First-principles data

We ran DFT-PBEsol on Gd2Li2In in P4/mbm (remark: without LO-TO splitting) and found that its highest Γ-point phonon frequency is 402 cm-1.
We ran DFT-PBEsol on W7Co6 in R-3m (-1.2% biaxial strain in the (10-10) plane) and found that its electronic DOS in a window of about ±0.4 eV centered on the Fermi energy is 0.869 states/eV per atom, its energy difference ΔE with respect to the unstrained lattice is 5.612 meV/atom and its ⟨σ_∥⟩ (tension positive) is -6.502 GPa.
We ran DFT (r2SCAN) on InAlW2O8 in P-3m1 (remark: doubtful) and found that its electron effective mass m* is 2.49 m_0.
When Ag12Ga3Au in Fmm2 is calculated with DFT (r2SCAN), the theoretical density is 10.37 g cm⁻³, the ⟨d_NN⟩ is 2.847 angstrom, the unit cell dimension a is 9.402 angstrom, the unit-cell edge length b is 11.61 angstrom, the length of lattice vector c is 9.978 angstrom and the average distance from the Ga site to its 12 nearest neighbors is 2.879 angstrom.
When alpha′-digallium trisulfide in Cc (+2.25% shear strain between [001] and [010]) is calculated with hybrid DFT (HSE06), the calculated lowest direct bandgap is 2.993 eV, the direction-averaged hole mass m_h (harmonic mean) is 1.000 m_0, the energy difference ΔE with respect to the unstrained lattice is 1.173 meV/atom and the shearing stress is 0.630 GPa. Experimentally, unstrained Ga2S3 (Cc) has a band gap of 3.4 eV.
We ran hybrid DFT (HSE06) on tribarium silicate in I4/mcm and found that its unit cell dimension a is 7.299 angstrom, its length of lattice vector c is 11.25 angstrom, its theoretical density is 5.766 g cm⁻³ and its ⟨d_NN⟩ is 2.113 angstrom. In the lab, it shows a = 7.302, c = 11.218 Å (diffraction).
We ran DFT-PBEsol on NaLiV2Se3S in C2/m (-1.5% biaxial strain in the (001) plane) and found that its atomic volume is 16.4 Å^3/atom.
When CoPt3 in Pm-3m (-1% uniaxial strain along [001]) is calculated with WC, the electronic DOS in a window of about ±0.2 eV centered on the Fermi energy is 1.373 states/eV per atom, the average electron speed at the Fermi level is 3.346 10⁵ m/s, the spin polarization around the Fermi energy is -39.57 %, the max. atomic spin moment m_s is 1.868 μ_B, the E_MCA (positive: easy axis, negative: easy plane) is -0.056 meV/atom and the E_MCA/V (easy axis positive) is -0.638 MJ/m³. Experimentally, CoPt3 (phase not stated) has a magnetic anisotropy constant of 0.38 MJ/m³ (uniaxial perpendicular Ku, polycrystalline MBE film grown on silica at 300 C). Experimentally, unstrained CoPt3 (Cu3Au type, Pm-3m) has an ordered moment of 1.64 μB (for Co, atomically ordered).